Computed values

Compound; Space group; Case; Method; V/N [Å³/atom]; lab value
TaW2Mo2C5; #156; at 4.5 GPa; r²SCAN; 10.5; -
Sr2ZrTiO6; #123; -; r²SCAN; 13.2; -
anti-Ruddlesden-Popper Sr4P2O; -; +4.5% (001) biaxial strain; PET-OMAD-S (machine-learned potential); 27.4; -
Mo3WS5Se3; P3m1; +1.6% biaxial strain in the (0001) plane; MACE-MPA-0+D3(BJ) (machine-learned potential); 19.0; -
spinel V2AlO4; #227; -; SevenNet-l3i5 (machine-learned potential); 10.6; volume 9.82 Å³/atom (diffraction)
W2Ge; #72; -; PET-OMat-S (machine-learned potential); 15.6; -
InAlB2N4; Pm; -; PET-OMat-S (machine-learned potential); 10.5; -
Ir4PtNi2Al; #166; -; PET-OMat-S (machine-learned potential); 13.7; -
Cu2InGaO4; P2/m; -; LDA; 11.9; -
sodium niobate (NaNbO3); #38; -; MACE-MPA-0+D3(BJ) (machine-learned potential); 12.9; NaNbO3 (Pbcm): volume 11.92 Å³/atom (diffraction)
TaSiC2; #156; -1% (0001) biaxial strain; PET-OMat-S (machine-learned potential); 12.2; -
CaMgNH; #109; -0.75% (100) biaxial strain; GGA-PBE; 13.4; -
CsRb2CrF7; #127; -; PBE+U; 19.3; -
In4NP2As; #160; -; GFN1-xTB (tight binding); 24.4; -
GeSi2; #164; -2% (0001) biaxial strain; Tersoff (force field); 20.2; -
TiRuNi2Si8; #10; -; GGA-PBEsol; 14.1; -
novgorodovaite (CaCH2O3Cl); -; -2% (001) biaxial strain; PET-MAD-S 1.6 (machine-learned potential); 11.6; unstrained CaCH2O3Cl (C2/m): volume 11.88 Å³/atom (diffraction)
AuCuSn2; P-3m1; +1.5% uniaxial strain along [1-100]; revPBE+D3(BJ); 20.1; -
La3ScO6; R-3; -; GGA-PBE; 16.7; -
NiCuSn2; Pmma; -; SevenNet-l3i5 (machine-learned potential); 18.2; -
titanium orthosilicate (TiSiO4); #216; -; GGA-PBEsol; 20.6; -
ZrSi3C2Ge2; #38; -; GGA-PBE; 16.9; -
RuGe; #194; optimized from the NiAs prototype; GGA-PBEsol; 15.1; -
TaNi3; #59; -3.6% axial strain in the [001] direction; EAM (force field); 11.8; unstrained TaNi3 (Pmmn): volume 12.34 Å³/atom (diffraction)
alpha-copper indium diselenide; -; at 1 GPa; LDA; 23.3; CuInSe2 (I-42d) at ambient pressure: volume 24.24 Å³/atom (diffraction)
SiH; #164; -; LDA; 14.8; volume 17.15 Å³/atom (diffraction)
Pb2TiSnO6; P4/mmm; -; r²SCAN; 12.9; -
B3AlN2Sb2; #156; -; r²SCAN; 13.4; -
MoWS2Te2; P-6m2; -; PBE+D3(BJ); 20.4; -
titanium (Ti); #191; -; GFN1-xTB (tight binding); 18.3; Ti (P63/mmc): volume 17.66 Å³/atom (diffraction)
Pt3Cd3Ge2; #25; -; GGA-PBE; 18.9; -
B2 AgMg; -; -; PET-OMat-S (machine-learned potential); 18.5; volume 17.64 Å³/atom (diffraction)